At the MACE-MPA-0 (machine-learned potential) level, TiCu6Al in Pmm2, No. 25 shows a V/N of 12.7 Å^3/atom.
At the r²SCAN level, the neutral Si vacancy (next to 1 C) in Si3CGe2 in P3m1, No. 156 (24-atom cell, from the pure elements) (remark: doubtful: it includes the strain energy of another functional's geometry) shows a defect formation enthalpy ΔHf of 1.91 eV.
According to HSE, the neutral Al vacancy (site 2 of 2) in InAl2P3 in P3m1, No. 156 (24-atom cell) (remark: doubtful: the moment doesn't fit the electron count, so bands are partly filled on this k-mesh) has a computed largest gap near EF of 1.074 eV, a computed energy gap between occupied and unoccupied states of 0.000 eV, a total spin magnetic moment of the cell of 1.501 μ_B and a largest single-site spin moment (m_max) of 0.219 μ_B.
At the GGA-PBE level, the (001) surface of Nb in Im-3m (6.6 Å film) shows a density of states within about 0.2 eV of the Fermi energy of 1.826 states/eV per atom.
According to PBE+D3, CeCu2SiGe in I4mm, No. 107 has a largest single-site spin moment (m_max) of 0.288 μ_B.
According to PET-OMAD-S (machine-learned potential), the neutral Si vacancy (site 3 of 4) in TiPt3Si4 in Pm, No. 6 (32-atom cell, from the pure elements) has a defect formation enthalpy ΔHf of 2.07 eV.
According to GGA-PBEsol, the neutral Zr vacancy (site 1 of 2) in Zr3NbC4 in R-3m, No. 166 (32-atom cell, from the pure elements) has a defect formation enthalpy ΔHf of 8.52 eV.
According to HSE, a neutral In interstitial in In3GaS6 in R3, No. 146 (30-atom cell) has a computed largest gap near EF of 0.842 eV and a computed energy gap between occupied and unoccupied states of 0.000 eV.
At the GGA-PBE level, an Au atom occupying a Pd lattice site in delta-Pd2Al3 (1 in 12) shows a density of states within about 0.4 eV of the Fermi energy of 0.236 states/eV per atom.
At the AM05 level, a Pb atom occupying a Ti lattice site (next to 2 C and 4 N) in Ti2CN in Pmmn, No. 59 (25% Pb) shows a density of states within about 0.4 eV of the Fermi energy of 0.370 states/eV per atom.
According to rigid-ion Morse (force field), Zr3TiO8 in C222 has a bulk elastic modulus of 195 GPa.
At the GGA-PBE level, the neutral Al vacancy (site 2 of 2) in Al4C3 in C2/m, No. 12 (under +1.2% of biaxial strain in the (11-20) plane, 28-atom cell) (remark: doubtful) shows a total spin magnetic moment of the cell of 0.232 μ_B and a largest single-site spin moment (m_max) of 0.056 μ_B.
According to DFT-LDA, a neutral Te-on-As antisite in Ge2As2Te5 in P-3m1 (36-atom cell, from the pure elements) (remark: doubtful: it includes the strain energy of another functional's geometry) has a defect formation enthalpy ΔHf of 0.42 eV.
According to GGA-PBE, the (110) InGaSe2 surface in P4/mmm, No. 123 (5.7 Å film) has a work function Φ of 4.40 eV.
At the GGA-PBEsol level, a neutral Al vacancy in GaAlAsSb in R3m (28-atom cell, from the pure elements) shows a defect formation enthalpy ΔHf of 2.07 eV.
According to SevenNet-0 (machine-learned potential), a neutral Nb-on-Ta antisite (next to 4 Nb and 4 Ta) in Ta3Nb in Fm-3m (32-atom cell, Nb-rich) has a defect formation enthalpy ΔHf of -0.03 eV.
At the r²SCAN+D3(BJ) level, In2TeSe in P63mc shows a lattice constant a of 4.173 Å, a unit-cell parameter c of 17.42 Å, a calculated density of 5.516 g/cm3, an average nearest-neighbour interatomic distance of 2.742 Å and a mean interlayer d-spacing of 8.710 Å.
At the GGA-PBE level, a neutral Li interstitial in MgZnO2 in P3m1 (32-atom cell) shows a maximum host-atom displacement of 0.140 Å.
According to PET-OMAD-S (machine-learned potential), Na3Bi in Fm-3m, No. 225 has a formation energy from the elements of -0.38 eV per atom. Experimentally, Na3Bi (P63/mmc) has a formation enthalpy of -180 kJ/mol (powder, experimental enthalpy quoted from thermochemical tables).
At the optB88-vdW level, the (100) surface of SnSb in I-4m2 (12.1 Å film) shows a work function Φ of 4.28 eV.
At the GGA-PBEsol level, a N atom occupying an O lattice site (next to 1 Ti and 2 V) in HfTiV2O8 in Immm, No. 71 (4.17% N) shows a density of states within about 0.4 eV of the Fermi energy of 0.328 states/eV per atom, a spin polarisation near the Fermi level of 85.79 %, a total spin magnetic moment of the cell of 5 μ_B and a largest single-site spin moment (m_max) of 1.152 μ_B.
At the GGA-PBE level, Zr2Co2BiSb in P-4m2, No. 115 shows a V/N of 19.5 Å^3/atom.
According to GGA-PBE, a slab cut parallel to the (100) plane of Zr2Zn (about 8 Å thick, with Cu for the outermost Zn) has a work function Φ of 3.57 eV.
At the GGA-PBEsol level, CoCu in P4/mmm, No. 123 shows a net spin moment of 0.83 μB/atom.
According to GGA-PBE, a Ge atom occupying a Si lattice site in cubic SrSi2 (1 in 16) has a computed energy gap between occupied and unoccupied states of 0.068 eV.
At the GGA-PBE level, neutral antisite Al on the Ga sublattice (site 1 of 5) in Ga5AlN6 in Cm, No. 8 (24-atom cell) shows a mean radial shift ⟨Δr⟩ of the defect's first neighbours (negative if inward) of -0.050 Å and a maximum host-atom displacement of 0.054 Å.
At the GGA-PBE level, the (11-20) surface of SnSi3 in R3m (6.1 Å film, hydrogen-capped) shows a computed energy band gap of 1.47 eV.
According to GGA-PBE, the (11-20) CoFe surface in R-3m, No. 166 (8.9 Å film) has a density of states within about 0.2 eV of the Fermi energy of 1.193 states/eV per atom, a spin polarisation near the Fermi level of -70.48 % and a largest single-site spin moment (m_max) of 2.964 μ_B.
According to optB88-vdW, neutral H in an interstitial position in 2H-WS2 (24-atom cell, W-rich) (remark: doubtful: it includes the strain energy of another functional's geometry) has a defect formation enthalpy ΔHf of 1.79 eV.
According to r²SCAN, In2AlGaS6 in P1, No. 1 has a mixing energy relative to InGaS3 and InAlS3 in the Cc structure of 0.446 meV per atom.
At the GGA-PBE level, the neutral Ga vacancy in 2H-GaP (36-atom cell) shows a total spin magnetic moment of the cell of 0.965 μ_B and a largest single-site spin moment (m_max) of 0.133 μ_B.
According to DFT-LDA, the (110) IrMn surface in P4/mmm, No. 123 (9.2 Å film) (remark: doubtful) has a surface formation energy of 3.72 J m-2.